MACE-MPA-0 (machine-learned potential) run on rutile NbO2 in P42/mnm finished: volume = 12.2 Å³/atom; vs measured: NbO2 (I41/a): volume = 11.71 Å³/atom (diffraction)
DFT (PBE) run on In5Sb4Bi in #160 finished: mass per unit volume = 5.662 g/cc, nearest-neighbor distance averaged over all atoms = 2.882 Å, lattice parameter a = 4.726 Å, unit cell dimension c = 57.77 Å, mean In-site bond distance (CN = 4) = 2.893 Å